| formula | space group | method | result | measured |
|---|---|---|---|---|
| monoclinic osmium tetroxide (OsO4) | #15 | RPBE | a-axis length 10.709 Å; unit-cell edge length b 5.429 Å; c lattice constant 10.139 Å; interaxial angle β 115.75 deg | - |
| cubic lithium oxide (Li2O) | #225 | r2SCAN | calculated Eg (direct) 6.13 eV | - |
| orthorhombic Fe7C3 | #62 | PBE | bulk elastic modulus 244 GPa | Fe7C3 (hexagonal, ferromagnetic, P63mc): bulk modulus = 186 GPa (300 K, powder XRD in diamond-anvil cell) |
| rutile ZnF2 | P42/mnm | HSE06 | heat of formation -2.48 eV per atom | formation enthalpy = -764.4 kJ/mol, or -2.641 eV/atom (298 K, fluorine bomb calorimetry) |